Rh$_2$PtSn (space group P4/mmm, no. 123) | GGA-PBEsol (remark: without LO-TO splitting) | highest phonon wavenumber at q = 0 (without LO–TO splitting) 219 cm⁻¹
Y$_2$Se$_3$ (space group C2/m, no. 12), (001) biaxial strain, ε = +1.5% | HSE06 hybrid DFT (remark: without LO-TO splitting) | highest phonon wavenumber at q = 0 (without LO–TO splitting) 221 cm⁻¹
Sn$_3$Si$_{11}$ (space group R3m, no. 160) | r2SCAN meta-GGA (remark: without LO-TO splitting) | highest phonon wavenumber at q = 0 (without LO–TO splitting) 490 cm⁻¹
Cu$_3$NbS$_2$Te$_2$ (space group Cmm2, no. 35) | GGA-PBEsol (remark: without LO-TO splitting) | highest phonon wavenumber at q = 0 (without LO–TO splitting) 415 cm⁻¹
PtRh$_2$Al$_4$ (space group Cmmm, no. 65) | GGA-PBEsol (remark: without LO-TO splitting) | highest phonon wavenumber at q = 0 (without LO–TO splitting) 381 cm⁻¹
V$_3$Cr$_2$W$_7$ (space group Immm, no. 71), (100) biaxial strain, ε = +3.6% | PET-OMAD-S (machine-learned potential) (remark: without LO-TO splitting) | highest phonon wavenumber at q = 0 (without LO–TO splitting) 281 cm⁻¹
YRhC$_2$ (space group Amm2, no. 38), +2% uniaxial strain parallel to [010] | PET-MAD-S 1.6 (machine-learned potential) (remark: without LO-TO splitting) | highest phonon wavenumber at q = 0 (without LO–TO splitting) 1405 cm⁻¹
In3Al2N5 (space group I-4m2) | r2SCAN meta-GGA (remark: without LO-TO splitting) | highest phonon wavenumber at q = 0 (without LO–TO splitting) 709 cm⁻¹
Y3OsZn2 (space group P4/mmm) | r2SCAN meta-GGA (remark: without LO-TO splitting) | highest phonon wavenumber at q = 0 (without LO–TO splitting) 205 cm⁻¹
PbSH$_2$ (space group Cm, no. 8) | r2SCAN+rVV10 (remark: doubtful: it relaxed to a cell whose proportions differ from the given one's by over 8%; without LO-TO splitting) | highest phonon wavenumber at q = 0 (without LO–TO splitting) 4332 cm⁻¹
PdNiIn (space group P4/nmm, no. 129), constrained to the PdNiGe lattice | r2SCAN meta-GGA (remark: without LO-TO splitting) | highest phonon wavenumber at q = 0 (without LO–TO splitting) 297 cm⁻¹
NiAg$_2$ (space group I4/mmm, no. 139) | BEEF-vdW (remark: without LO-TO splitting) | highest phonon wavenumber at q = 0 (without LO–TO splitting) 192 cm⁻¹
Cu4TeSe5 (space group I4/m) | SevenNet-l3i5 (machine-learned potential) (remark: without LO-TO splitting) | highest phonon wavenumber at q = 0 (without LO–TO splitting) 145 cm⁻¹
Be4Zn2S3Se3 (space group P3m1) | PET-OMAD-S (machine-learned potential) (remark: without LO-TO splitting) | highest phonon wavenumber at q = 0 (without LO–TO splitting) 605 cm⁻¹
ZnHgSeTe (space group P3m1), +3% biaxial strain in the (001) plane, other dimensions held | GGA-PBEsol (remark: without LO-TO splitting) | highest phonon wavenumber at q = 0 (without LO–TO splitting) 202 cm⁻¹
3R-WS$_2$ (space group R3m, no. 160), +2.4% shear deformation between [11$\bar{2}$0] and [1$\bar{1}$00] | PET-OMat-S+D3(BJ) (machine-learned potential) (remark: without LO-TO splitting) | highest phonon wavenumber at q = 0 (without LO–TO splitting) 425 cm⁻¹ [measured: unstrained WS2 (P63/mmc): highest zone-centre phonon = 438.3 cm⁻¹ (powder, 300 K, infrared reflectance)]
LuScTi$_4$Co$_6$ (space group I4/mmm, no. 139), at p = 2.5 GPa | MACE-MPA-0 (machine-learned potential) (remark: without LO-TO splitting) | highest phonon wavenumber at q = 0 (without LO–TO splitting) 288 cm⁻¹
GaBiO$_4$ (space group Cmmm, no. 65), +2.25% shear deformation between [100] and [001] | BEEF-vdW (remark: without LO-TO splitting) | highest phonon wavenumber at q = 0 (without LO–TO splitting) 638 cm⁻¹
AgAl$_4$ (space group R$\bar{3}$m, no. 166), -2% uniaxial strain parallel to [11$\bar{2}$0] | EAM (force field) (remark: without LO-TO splitting) | highest phonon wavenumber at q = 0 (without LO–TO splitting) 287 cm⁻¹
Sc$_2$InGaN$_4$ (space group C2/m, no. 12) | GGA-PBEsol (remark: without LO-TO splitting) | highest phonon wavenumber at q = 0 (without LO–TO splitting) 623 cm⁻¹
TiGeO4 (space group P-421m) | r2SCAN meta-GGA (remark: without LO-TO splitting) | highest phonon wavenumber at q = 0 (without LO–TO splitting) 826 cm⁻¹
L12 TiPd3 (space group Pm-3m) | r2SCAN meta-GGA (remark: without LO-TO splitting) | highest phonon wavenumber at q = 0 (without LO–TO splitting) 214 cm⁻¹
Zn$_2$Al$_2$Se$_3$Te$_2$ (space group P$\bar{3}$m1, no. 164) | rVV10 (remark: without LO-TO splitting) | highest phonon wavenumber at q = 0 (without LO–TO splitting) 430 cm⁻¹
ZrSnO$_4$ (space group Cmmm, no. 65) | r2SCAN meta-GGA (remark: without LO-TO splitting) | highest phonon wavenumber at q = 0 (without LO–TO splitting) 765 cm⁻¹
In$_2$AlNSb$_2$ (space group P3m1, no. 156) | GGA-PBEsol (remark: without LO-TO splitting) | highest phonon wavenumber at q = 0 (without LO–TO splitting) 667 cm⁻¹
Mg$_2$Hg$_4$Se$_5$S (space group Cm, no. 8), (100) biaxial strain, ε = +1.5% | SevenNet-l3i5 (machine-learned potential) (remark: without LO-TO splitting) | highest phonon wavenumber at q = 0 (without LO–TO splitting) 304 cm⁻¹
Ni$_2$CuSn (space group P6$_3$/mmc, no. 194) | HSE06 hybrid DFT (remark: without LO-TO splitting) | highest phonon wavenumber at q = 0 (without LO–TO splitting) 249 cm⁻¹
Th$_3$Te$_3$H$_3$IBr$_2$ (space group Cm, no. 8), constrained to the Th$_3$Se$_3$H$_3$IBr$_2$ lattice | r2SCAN+D3(BJ) (remark: without LO-TO splitting) | highest phonon wavenumber at q = 0 (without LO–TO splitting) 1100 cm⁻¹
SrLaPd$_2$As$_2$ (space group P$\bar{3}$m1, no. 164) | PET-OMat-S (machine-learned potential) (remark: without LO-TO splitting) | highest phonon wavenumber at q = 0 (without LO–TO splitting) 201 cm⁻¹
Hg$_4$CdSe$_2$Te$_3$ (space group Imm2, no. 44) | Stillinger-Weber (force field) (remark: without LO-TO splitting) | highest phonon wavenumber at q = 0 (without LO–TO splitting) 229 cm⁻¹
alpha-O (space group C2/m) | r2SCAN+D3(BJ) (remark: without LO-TO splitting) | highest phonon wavenumber at q = 0 (without LO–TO splitting) 1638 cm⁻¹
MgYIr$_2$Ga$_2$ (space group P$\bar{3}$m1, no. 164) | HSE06 hybrid DFT (remark: without LO-TO splitting) | highest phonon wavenumber at q = 0 (without LO–TO splitting) 313 cm⁻¹